DFT results

## rhombohedral InTi2N (space group #166)
optB88-vdW results
cell volume per atom: 14.6 Å³ per atom

## monoclinic MgSn2PbS4 (space group #10)
DFT-LDA results
cell volume per atom: 22.7 Å³ per atom

## rhombohedral GaSCl (space group #160)
PET-MAD-S 1.6+D3(BJ) (machine-learned potential) results
cell volume per atom: 23.3 Å³ per atom

## trigonal LuLaO3 (space group #156), uniaxial strain ∥ [11-20]: +1.5%
DFT (PBEsol) results
cell volume per atom: 14.3 Å³ per atom

## monoclinic Sn2ZrS2Se4 (space group #8), at 2 GPa
rev-vdW-DF2 results
cell volume per atom: 23.7 Å³ per atom

## Cs3Rb3Bi2 (space group P3m1)
r2SCAN meta-GGA results
cell volume per atom: 55.2 Å³ per atom

## tetragonal Al2CuTi2 (space group #107), ε_biax = -2% in the (001) plane
EAM (force field) results
remark: doubtful: it relaxed to a cell whose proportions differ from the given one's by over 8%
cell volume per atom: 16.1 Å³ per atom

## hcp Nb
DFT-LDA results
cell volume per atom: 17.6 Å³ per atom
experiment: Nb (Im-3m): volume = 18.56 Å³/atom (diffraction)

## Al3In3P2Bi3Sb (space group Pmm2)
PET-OMAD-S (machine-learned potential) results
cell volume per atom: 29.7 Å³ per atom

## tetragonal Ni6FeGe (space group #123), uniaxial strain ∥ [001]: +0.8%
MACE-MPA-0 (machine-learned potential) results
cell volume per atom: 11.3 Å³ per atom

## cubic MnUBa2S6 (space group #225), uniaxial strain ∥ [110]: +1%
SevenNet-0 (machine-learned potential) results
cell volume per atom: 25.1 Å³ per atom

## tetragonal MgPt4Sc5 (space group #123)
MACE-MPA-0 (machine-learned potential) results
cell volume per atom: 18.9 Å³ per atom

## AuAl (space group P21/m)
HISS results
cell volume per atom: 16.9 Å³ per atom

## orthorhombic La4GeP2Se (space group #74)
r2SCAN meta-GGA results
cell volume per atom: 28.7 Å³ per atom

## monoclinic TiHf2SiO8 (space group #10), at 6 GPa
DFT (PBEsol) results
cell volume per atom: 10.6 Å³ per atom

## orthorhombic SnGa2MgN4 (space group #25), uniaxial strain ∥ [010]: -2.4%
r2SCAN meta-GGA results
cell volume per atom: 12.5 Å³ per atom

## monoclinic Hg2ZnS3 (space group #9)
Stillinger-Weber (force field) results
cell volume per atom: 23.2 Å³ per atom

## trigonal Ru3Ir3Ti2 (space group #164)
MACE-MPA-0 (machine-learned potential) results
cell volume per atom: 14.3 Å³ per atom

## tetragonal HgPb4STe4 (space group #107)
r2SCAN meta-GGA results
cell volume per atom: 32.5 Å³ per atom

## cubic Ag3W (space group #221)
DFT (PBEsol) results
cell volume per atom: 16.5 Å³ per atom

## monoclinic Nb12O29 (space group #12), ε_biax = -0.8% in the (100) plane
DFT (PBEsol) results
cell volume per atom: 13.8 Å³ per atom
experiment: unstrained Nb12O29 (C2/m): volume = 13.96 Å³/atom (diffraction)

## Cd4Se3Te (space group Cm), +2.4% biaxial strain in the (100) plane
Stillinger-Weber (force field) results
cell volume per atom: 30.1 Å³ per atom

## Fe7Sn7F34 (space group C2/m)
DFT (PBEsol) results
remark: not the ground state
cell volume per atom: 14.1 Å³ per atom

## orthorhombic BiY4Te3 (space group #65)
r2SCAN meta-GGA results
cell volume per atom: 29.9 Å³ per atom

## monoclinic BiKSSe (space group #10)
PET-OMAD-S+D3(BJ) (machine-learned potential) results
cell volume per atom: 26.9 Å³ per atom

## Mn3ZnC2 (space group P63/mmc), no spin
HSE06 hybrid DFT results
cell volume per atom: 9.7 Å³ per atom

## tetragonal SnZrBa2O6 (space group #123)
MACE-MPA-0 (machine-learned potential) results
cell volume per atom: 15.0 Å³ per atom

## tetragonal Zn2IrSc3 (space group #139), ε_biax = -1% in the (001) plane
PET-OMat-S (machine-learned potential) results
cell volume per atom: 17.8 Å³ per atom

## triclinic C9H6AuClN3PS3 (space group #2), at 2 GPa
HSE06+D3 results
cell volume per atom: 12.7 Å³ per atom
experiment: C9H6AuClN3PS3 (P-1) at ambient pressure: volume = 14.09 Å³/atom (100 K, diffraction)

## orthorhombic AgPt2PdO6 (space group #65), ε_biax = +2.4% in the (001) plane
DFT (PBEsol) results
cell volume per atom: 11.8 Å³ per atom

## orthorhombic CuAgPdS4 (space group #74)
DFT (PBEsol) results
cell volume per atom: 18.1 Å³ per atom

## fluorite-type SiO2
DFT-LDA results
cell volume per atom: 7.8 Å³ per atom
experiment: SiO2 (P3221): volume = 12.55 Å³/atom (diffraction)